Calculated properties

| Formula | Space group | Method | Remark | Result | lab value |
|---|---|---|---|---|---|
| KAu(IO3)4 | P1 | DD-r²SCANH with spin-orbit coupling | - | excess of the least direct gap over the band gap by DD-r2SCANH 0.04 eV | - |
| Ba2GdTaO6 | Fm-3m | r²SCAN | - | shear modulus 80 GPa; Young's modulus 204 GPa | - |
| CuCdPS4 | P-42c | r²SCAN | - | magnetic moment 0.00 μB/atom | - |
| TiNi3 | P6_3/mmc | r²SCAN | - | formation energy -0.45 eV/atom | TiNi3 (hexagonal, P63/mmc): formation enthalpy -139.3 kJ/mol (298 K) |
| NaCl-type SrTe | - | r²SCAN with spin-orbit coupling | - | split-off energy of the valence edge in r2SCAN 0.846 eV; spin splitting at the valence edge in r2SCAN 0.000 meV; Rashba coefficient of the valence edge in r2SCAN 0.00 eV Å; spin splitting at the conduction edge in r2SCAN 0.000 meV; Rashba coefficient of the conduction edge in r2SCAN 0.00 eV Å | - |
| Ce2ScSi2 | P4/mbm | GGA-PBE | - | density 5.46 g/cm³; energy above competing phases 15 meV/atom; cohesive energy 5.04 eV/atom; states at Fermi level 2.57 per eV per atom | - |
| Tl2CoI4 | P21 | r²SCAN | - | largest atomic moment 2.45 μB; magnetisation 0.00 T; lead of parallel spins over the best other order -1 meV per magnetic atom | - |
| BaMn2F6 | P2_1/m | a learned potential, on a structure that the potential relaxed and DFT didn't | - | volume by a learned potential, on a structure that it relaxed and DFT didn't 15.86 Å³ per atom; formation energy by a learned potential, on a structure that it relaxed and DFT didn't -3.338 eV per atom; energy above rivals by a learned potential, on a structure that it relaxed and DFT didn't 55 meV per atom | - |
| Bi2SiO5 | P-1 | HSE | - | theoretical least direct gap 4.24 eV | - |
| LaAlH6 | R-3m | r²SCAN | - | theoretical band gap 2.95 eV | - |
| LuMg2Ir2Ga3 | P-6m2 | GGA-PBE | - | formation energy -0.47 eV/atom | - |
| CoF3 | C2/m | r²SCAN+U | - | largest atomic moment 3.11 μB; magnetisation 0.00 T; lead of parallel spins over the best other order -154 meV per magnetic atom | CoF3 (R-3c): ordered moment 4.4 μB (for Co, 4.2 K) |
| Na2NiFeO4 | P2/m | r²SCAN+U | - | density 4.53 g/cm³; energy above competing phases 21 meV/atom; states at Fermi level 0.28 per eV per atom | - |
| KNaTa2O6 | Fm-3m | r²SCAN | - | bulk modulus 211 GPa | - |
| Li2Mg(CO3)2 | C2/m | HSE | - | theoretical least direct gap 6.86 eV; density 2.45 g/cm³; energy above competing phases 32 meV/atom | - |
| NaTaH4 | P4/mmm | r²SCAN | - | volume 8.8 Å³/atom | - |
| CsPt2Se3 | R-3m | HSE | - | theoretical least direct gap 1.76 eV | - |
| SiO2 | I-42d | GGA-PBE | - | theoretical least direct gap 5.30 eV | SiO2 (P42/mnm): optical gap 8.75 eV (single crystal, 290 K, optical absorption threshold) |
| Na2C2 | P4_2/mnm | mBJ | - | theoretical excess of the least direct gap over the band gap in mBJ 0.00 eV | - |
| GdMg2P2 | P-3m1 | r²SCAN | - | formation energy -1.08 eV/atom | - |
| EuClF | Pnma | r²SCAN | the magnetic order is undecided | magnetic moment 2.33 μB/atom | - |
| Na2FeF4 | Cm | r²SCAN+rVV10 | - | theoretical band gap 1.18 eV | - |
| SrZnCl4 | I4_1/a | HSE | - | theoretical band gap 6.06 eV | - |
| Mg2ZnN2 | I4/mmm | HSE06 with spin-orbit coupling | - | theoretical band gap 1.33 eV | - |